Simulation summary

Crystal	Symmetry	Theory	Remark	Highest Γ-point phonon frequency [cm⁻¹]	observed
CuHS	P2/c	r2SCAN+D4	without LO-TO splitting	2544	-
Ca(SCN)Cl	Pnma	r2SCAN+rVV10	without LO-TO splitting	2136	-
Ba2H3I	P-3m1	r2SCAN+rVV10	without LO-TO splitting	888	-
anti-PbCl2-type Cs2Se	-	r2SCAN+rVV10	without LO-TO splitting	118	-
ordered NaGa0.5Al0.5SiO4	P-4	DFT (r2SCAN)	without LO-TO splitting	1051	-
GaSbO3	R3m	r2SCAN+rVV10	without LO-TO splitting	692	-
RbCl	Pm-3m	r2SCAN+rVV10	without LO-TO splitting	116	RbCl (Fm-3m): highest zone-centre phonon 118 cm⁻¹ (film, far-infrared transmission)
LiScSe2	R-3m	r2SCAN+rVV10	without LO-TO splitting	322	-
rutile TiO2	P42/mnm	DFT (PBEsol)	without LO-TO splitting	795	highest zone-centre phonon 826 cm⁻¹ (rutile, single crystal, B2g mode)
Be(N3)Br	C2/c	r2SCAN+rVV10	without LO-TO splitting	2392	-
Ba3SnS4	R3m	DFT (r2SCAN)	without LO-TO splitting	234	-
ZnBe2(BO3)2	P-1	r2SCAN+rVV10	without LO-TO splitting	1316	-